First-principles data

Task: estimate the r2SCAN result for hexagonal NiSe (P63/mmc).
Answer: mean atomic volume 15.2 A^3/atom
In experiments on it, the volume is 15.51 Å³/atom (diffraction).

Task: estimate the PBEsol result for substitutional Ru on the Rh site in O3-NaRhO2 (R-3m) (1-in-7 doping, with +0.75% equibiaxial strain parallel to (0001)).
Answer: total spin magnetic moment of the cell 0.999 μ_B and max. atomic spin moment ms 0.632 μ_B

Q: What does PBE+D3 give for Sn substituting for Ga in InGaZnO4 (R3m) (1 in 4)?
A: The calculated largest Eg near the Fermi energy is 0.957 eV and the calculated electronic gap between occupied and empty levels is 0.000 eV.
In the lab, undoped InGaZnO4 (R-3m) shows a band gap of 3.27 eV (powder, optical gap).

Task: estimate the r2SCAN result for the neutral Si vacancy (site 7 of 8) in HfTi2NbSi8 (Pm) (cell size N_atoms = 24).
Answer: density of states within about 0.4 eV of the Fermi energy 0.296 states/eV per atom